Computed values

MoSi2-type PdZr2 [I4/mmm, No. 139], shear strain of +3% between the [110] and [001] directions by r2SCAN (remark: without LO-TO splitting) → highest phonon wavenumber at q = 0 (without LO–TO splitting) 231 1/cm
GaZn2Sc [P4/mmm, No. 123] by PET-OMat-S (machine-learned potential) → cell volume per atom 16.9 A^3/atom
Hf3TiC2N2 [P-6m2] by HSE06 → cell volume per atom 11.5 A^3/atom
IrRu2W [P4/mmm, No. 123] by MS2 → DOS within ~0.2 eV of E_F 0.636 states/eV per atom, mean Fermi velocity ⟨v_F⟩ 4.961 10⁵ m/s
Cd4ZnSeTe4 [I-4m2], -0.75% biaxial strain in the (001) plane by r2SCAN → cell volume per atom 32.4 A^3/atom
Sn2InPdBa [I4mm, No. 107] by HSE06 → cell volume per atom 27.2 A^3/atom
Ga2ZrSi [P4/mmm, No. 123] by HSE06 → heat of formation -0.37 eV atom⁻¹
nickel monoboride [I41/amd, No. 141] by vdW-DF-C09 → DOS within ~0.2 eV of E_F 0.581 states/eV per atom
Pb3SnTe4 [Pm-3m, No. 221] by r2SCAN+rVV10 (remark: doubtful: the gap is so narrow that the bands may be inverted) → directionally averaged hole effective mass (harmonic mean) 0.029 mₑ
BiAg2AsO6 [C2, No. 5] by r2SCAN+D4 (remark: doubtful: it includes the strain energy of another functional's geometry) → enthalpy of mixing ΔH_mix from the C2/m end members AgAsO3 and AgBiO3 21.06 meV per atom
AlY3Mg2 [P-3m1, No. 164] by r2SCAN → electrical resistivity at 300 K 40.2 uOhm cm
AlGa2BP4 [I-42m, No. 121] by r2SCAN → lowest zone-center optical phonon frequency (negative if imaginary) 143.5 1/cm, lattice thermal conductivity at room temperature, averaged over x, y and z 54.27 W/m·K, lattice thermal conductivity κ_⊥ (normal to c) at room temperature 57.67 W/m·K, κ_ph ∥ c at room temperature 47.46 W/m·K, directionally averaged lattice thermal conductivity at room temperature without isotope scattering 57.39 W/m·K
GaGeSb [R-3m, No. 166] by HSE03 → cell volume per atom 27.2 A^3/atom
WHfSi [Pnma, No. 62] by rVV10 → theoretical VBM–CBM gap 0.00 eV
Cu4Cd2SiGeS8 [Pm] by PBEsol → lowest zone-center optical phonon frequency (negative if imaginary) 48.35 1/cm
SnMgPb2S4 [P2/m, No. 10] by PBEsol → G_VRH 31.83 GPa, Hill Young's modulus E_H 81.71 GPa, VRH Poisson's ratio 0.284, longitudinal wave speed c_L in a polycrystal 4.141 km/s, speed of sound (shear waves, polycrystal) 2.275 km/s, Θ_D (elastic) 264.9 K
antifluorite lithium oxide, +1.6% biaxial strain parallel to (110) by LDA → theoretical VBM–CBM gap 4.88 eV [observed: unstrained Li2O (Fm-3m): optical gap = 6.6 eV (optical absorption)]
Al2Zn3O6 [R3m, No. 160] by PBEsol → bulk modulus B 177 GPa
Rh3CuLi2S6 [R-3, No. 148] by SCAN (remark: doubtful: it includes the strain energy of another functional's geometry) → heat of formation -0.79 eV atom⁻¹
SnW2S3Se3 [Cm, No. 8] by HSE06+D3(BJ) → theoretical smallest direct gap 0.921 eV, directionally averaged hole effective mass (harmonic mean) 0.765 mₑ
TaSbO5 [P4/n, No. 85] by r2SCAN → mass density 6.785 g/cm3, avg. NN distance r_NN 1.861 Å, unit-cell parameter a 6.900 Å, c 3.934 Å, mean Sb–neighbor distance (4 nearest neighbors) 1.867 Å
NaSbS [P21/m] by r2SCAN (remark: doubtful: the gap is so narrow that the bands may be crossed or inverted) → theoretical VBM–CBM gap 0.03 eV
Al3Pt5 [Cmmm, No. 65] by SCAN → DOS within ~0.2 eV of E_F 0.302 states/eV per atom
yttrium(III) selenide [C2/c, No. 15] by r2SCAN (remark: doubtful) → directionally averaged hole effective mass (harmonic mean) 0.497 mₑ
ZnPt3 [I4/mmm, No. 139] by r2SCAN → lowest zone-center optical phonon frequency (negative if imaginary) 79.09 1/cm
BeMgGe2P4 [I-4, No. 82], -2.4% biaxial strain parallel to (001) by r2SCAN (remark: without LO-TO splitting) → highest phonon wavenumber at q = 0 (without LO–TO splitting) 553 1/cm
Ga2ScN3 [Imm2, No. 44] by PBEsol → heat of formation -0.92 eV atom⁻¹
ZrMg2SO3 [Cm, No. 8] by r2SCAN → conduction-band effective mass 0.65 mₑ
MgNbPt2 [P4/mmm] by HSE06 → elastic stiffness constant C33 247.2 GPa, elastic stiffness constant C44 121.0 GPa, VRH Poisson's ratio 0.263, longitudinal wave speed c_L in a polycrystal 4.812 km/s, speed of sound (shear waves, polycrystal) 2.729 km/s, Θ_D (elastic) 360.7 K
CuTi3 [Pm-3n, No. 223] by EAM (force field) → G_VRH 26.41 GPa, Hill Young's modulus E_H 72.57 GPa, elastic stiffness constant C11 210.4 GPa, elastic stiffness constant C12 38.63 GPa, elastic stiffness constant C44 8.54 GPa, VRH Poisson's ratio 0.374
GaZn2CaSi [I4mm, No. 107] by PBEsol → mass density 5.013 g/cm3, avg. NN distance r_NN 2.582 Å, unit-cell parameter a 4.097 Å, c 10.61 Å, ⟨d⟩ from the Ca site to its 16 NNs 3.243 Å
InGa3PAs3 [P3m1] by r2SCAN → heat of formation -0.40 eV atom⁻¹